ZrSiC2 (space group P3m1), -4.5% (0001) biaxial strain, out-of-plane dimension fixed
functional: r²SCAN
E(ε) − E(0): 67.92 meV atom⁻¹
mean in-plane stress (negative in compression): -19.70 GPa

CsCl-type InRh (space group Pm-3m)
functional: PBE
volume: 17.2 Å³ per atom
lab value: volume 16.32 Å³/atom (diffraction)